First-principles data

compound  symmetry  method  result  experiment
In(TeO3)F  P21/m  r²SCAN  volume 16 Å³ per atom  In(TeO3)F (P21/c): volume = 14.35 Å³/atom (293 K, diffraction)
rhombohedral Ta-Ru-Sn compound Ta$_2$Ru$_3$Sn$_2$  R3m, no. 160  r²SCAN  formation energy -0.4 eV per atom  -